DFT results

Calculations on BeLi2Si (F-43m, No. 216) with r2SCAN yield an enthalpy of formation of -0.2 eV per atom. Calculations on ruthenium monoboride (I41md, No. 109) with r2SCAN yield an average volume per atom of 10 Å³ per atom. Calculations on AlIn2N3 (P3m1, No. 156) with GLLB-SC yield a calculated band gap E_g of 1.1 eV. Calculations on ordered Al0.5Ga0.5N (Pmc21, No. 26) with PBEsol (remark: without LO-TO splitting) yield a top zone-centre optical mode of 713 cm^-1. With r2SCAN+rVV10, we obtain for manganese ditelluride (P-3m1, No. 164) an average volume per atom of 26 Å³ per atom. Experiment gives MnTe2 (Pa-3) a volume of 27.89 Å³/atom (diffraction). With PBEsol, we obtain for Pb3Si11 (I-4m2, No. 119) a DOS within ~0.4 eV of E_F of 0.149 states/eV per atom, a Voigt–Reuss–Hill shear modulus of 35.01 GPa, a VRH-averaged elastic modulus E of 90.13 GPa, a single-crystal elastic constant C11 of 120.5 GPa, a single-crystal elastic constant C12 of 36.19 GPa and a single-crystal elastic constant C13 of 54.95 GPa. Calculations on scheelite-type BaMoO4 (I41/a) (+0.8% uniaxial strain along [100]) with r2SCAN yield a min. optical phonon freq. at Γ (imag. as negative) of 77.43 cm^-1, a mean electronic dielectric constant ε_∞ of 3.373 and a static refractive index n(0) averaged over directions of 1.837. Calculations on ordered In0.5Ga0.5S0.5Te0.5 (P-3m1, No. 164) (-1.5% isotropic strain within the (0001) plane) with LDA (VWN) yield a calculated band gap E_g of 0.0 eV. With PBEsol, we obtain for HfMoN4Zr2 (P-6m2, No. 187) a compression modulus of 286 GPa. With HSE06, we obtain for IrTa7 (I4/mmm, No. 139) an average volume per atom of 17 Å³ per atom. With SevenNet-0 (machine-learned potential), we obtain for KAuICl (R3m) a min. optical phonon freq. at Γ (imag. as negative) of 37.83 cm^-1. Calculations on orthorhombic tin monosulfide (Pnma, No. 62) (-3% isotropic strain within the (001) plane) with HISS yield a min. optical phonon freq. at Γ (imag. as negative) of 46.11 cm^-1. Calculations on Mo2N6W (C222, No. 21) with PBEsol yield an electron effective mass of 0.21 mₑ. Calculations on Co2GaGe2 (P-3m1, No. 164) with SCAN yield an average volume per atom of 13 Å³ per atom. With vdW-DF-cx, we obtain for In2SiTe4Zn (I-42m, No. 121) an average volume per atom of 29 Å³ per atom. Calculations on LiTaN2 (I-42d) (on the lattice of LiVN2) with SOGGA11 yield a mean electronic dielectric constant ε_∞ of 6.604, a static refractive index n(0) averaged over directions of 2.570 and a birefringence n_∥ − n_⊥ relative to the optic axis of 0.147. With mBEEF, we obtain for C4Nb3Ta2W (Pm, No. 6) a calculated band gap E_g of 0.0 eV. Calculations on YCoIrGe2 (I-4m2) with r2SCAN yield a compression modulus of 152 GPa. With HSE06, we obtain for KNaPb2Br6 (R3) (+0.8% uniaxial strain along [1-100]) a calculated band gap E_g of 3.5 eV. Calculations on BaCu2P2 (I4/mmm, No. 139) with PET-OMAD-S (machine-learned potential) yield a compression modulus of 67 GPa. Calculations on La5O12Sc2Y (P1, No. 1) with PBEsol yield a Voigt–Reuss–Hill shear modulus of 47.13 GPa, a VRH-averaged elastic modulus E of 126.5 GPa, a largest normal-mode wavenumber at the simulation cell's Brillouin-zone center of 570.9 cm^-1, a mixing energy relative to Y3ScO6 and La3ScO6 in the R-3 structure of 6.714 meV/atom, a ν_VRH of 0.342 and a polycrystalline longitudinal sound velocity of 5.917 km/s. Calculations on La2Pd2O5 (P42/m) with SCAN+rVV10 yield an average volume per atom of 14 Å³ per atom. When it is measured, the volume is 14.05 Å³/atom (diffraction). Calculations on ordered Zn0.5Hg1.5WO4 (P1, No. 1) with r2SCAN yield a calculated band gap E_g of 2.3 eV. With r2SCAN+D3(BJ)-ATM, we obtain for LiLa2TaS4O2 (P1) (remark: doubtful: it includes the strain energy of another functional's geometry) an enthalpy of formation of -2.5 eV per atom. With PBEsol, we obtain for Cd2MgSc6Zn3 (Cmmm, No. 65) a compression modulus of 74 GPa. Calculations on O6SSnSr (P312, No. 149) with r2SCAN yield an enthalpy of formation of -1.8 eV per atom. Calculations on ClNaO2 (C2/c, No. 15) (-0.5% [001] uniaxial strain) with r2SCAN yield a static ε_r of 4. With r2SCAN, we obtain for TeZr2 (P63/mmc, No. 194) (at the lattice parameters of Zr2Se) a min. optical phonon freq. at Γ (imag. as negative) of 76.46 cm^-1. Calculations on TaWV2S8 (P3m1) with r2SCAN+rVV10 yield a net magnetization of 0.2 μ_B/atom. With PBEsol, we obtain for ordered CdS0.2Te0.8 (R3m, No. 160) (-0.8% [1-100] uniaxial strain) a min. optical phonon freq. at Γ (imag. as negative) of 20.62 cm^-1. Calculations on Ge3SSeTe (Cm, No. 8) with PET-OMat-S (machine-learned potential) yield a min. optical phonon freq. at Γ (imag. as negative) of 62.54 cm^-1, an average κ_L at room temperature of 1.437 W/mK and an isotopically pure lattice thermal conductivity κ_pure at room temperature, averaged over x, y and z of 1.451 W/mK. With PBEsol, we obtain for ordered Ba0.5Sr0.5F (R-3m, No. 166) a compression modulus of 37 GPa.